Simulation summary

Crystal	Symmetry	System	experiment	Method	Remark	Result
Ba₂Pb₂As₂O	I4/mmm	-	-	MS-PBEl	-	density of states within about 0.2 eV of the Fermi level 0.135 states/eV per atom
Rb₂K₂ZnP₂	R3̄m	-	-	GGA-PBEsol	-	elastic constant C33 42.85 GPa; elastic constant C44 5.45 GPa; Poisson's ratio (Hill average) 0.284; longitudinal speed of sound in a polycrystal 3.340 km/s; transverse speed of sound in a polycrystal 1.834 km/s; elastic Debye temperature 185.7 K
KGaSnS₄	I4̄	-	-	r²SCAN	-	mean electron effective mass 0.50 electron masses
Y₂Si₂O₇	P2₁/m	+1% equibiaxial strain in (010)	-	GGA-PBEsol	-	theoretical smallest direct gap 5.232 eV
zircon-type YbAsO₄	-	under uniaxial strain of +3% in the [001] direction, other dimensions fixed	-	HSE	-	mean electron effective mass 0.42 electron masses
Ba₂CaSe₂F₂	P4̄m2	-	-	r²SCAN	-	elastic constant C33 67.59 GPa; elastic constant C44 20.79 GPa; Poisson's ratio (Hill average) 0.309; longitudinal speed of sound in a polycrystal 3.960 km/s; transverse speed of sound in a polycrystal 2.080 km/s; elastic Debye temperature 231.1 K
BaSrY₂O₅	P1̄	-	-	WC	-	theoretical band gap 3.03 eV
SrLi2Au2Al2	R-3m	-	-	PET-OMat-S (machine-learned potential)	without LO-TO splitting	highest zone-center phonon frequency 337 cm⁻¹
Mg₃Ga₂O₆	R3m	-	-	GGA-PBEsol	-	bulk modulus 151 GPa
ZrScTi₂Ni₈Ga₄	I4/mmm	-	-	r²SCAN	-	volume 13.1 Å³ per atom
FeNi₂Ga	P4/mmm	at 2.5 GPa	-	r²SCAN	doubtful	volume 11.5 Å³ per atom
ordered LiIn₀.₅Ga₀.₅SeTe	Aem2	-	-	HSE	-	density 4.488 g/cm³; mean distance to the nearest neighbour 2.554 Å; lattice constant a 8.769 Å; lattice constant b 8.751 Å; lattice constant c 11.79 Å
FeCo2Sn	P4/mmm	-	FeCo2Sn (Fm-3m): saturation moment per atom 1.295 μB (film, 5 K, magnetometry)	optPBE-vdW	-	net magnetic moment 1.34 μB per atom
InGa₂Se₄	P4̄2m	+2.4% equibiaxial strain in (100)	-	GGA-PBEsol	-	density of states within about 0.2 eV of the Fermi level 0.342 states/eV per atom; energy relative to the unstrained cell 0.468 meV/atom; mean in-plane stress, positive in tension 0.099 GPa
CsHfCl₃	P6₃/mmc	-	-	LDA	-	formation energy -1.95 eV per atom
PbF₄	C2/c	-	PbF4 (I4/mmm): formation enthalpy -225.1 kcal/mol (single crystal, 298 K)	LDA	doubtful: it includes the strain energy of another functional's geometry	formation energy -2.07 eV per atom